We ran PBE on monoclinic WO3 (P21/c, no. 14) (uniaxially strained by +1.6% along [001]) and found that its c is 7.995 angstrom. Experiment gives WO3 (monoclinic, P21/c) a = 7.297, b = 7.528, c = 7.68 Å (powder, P21/n setting, XRD Rietveld refinement, on the paper's own axes).

When ordered Zr0.5Ti0.5S2 (Pmmn, no. 59) is calculated with PBE (remark: doubtful), the c is 17.55 angstrom.